GGA-PBEsol predicts that BaCaCuZn4Ge3 in Pmm2 (superlattice, 1/1 stacking) has an E_form of -0.33 eV atom⁻¹.

SOGGA11 predicts that Pd2B in I4/mcm has a cell volume per atom of 12.1 Å³ per atom. In the lab, Pd2B (Pnnm) shows a volume of 12.47 Å³/atom (diffraction).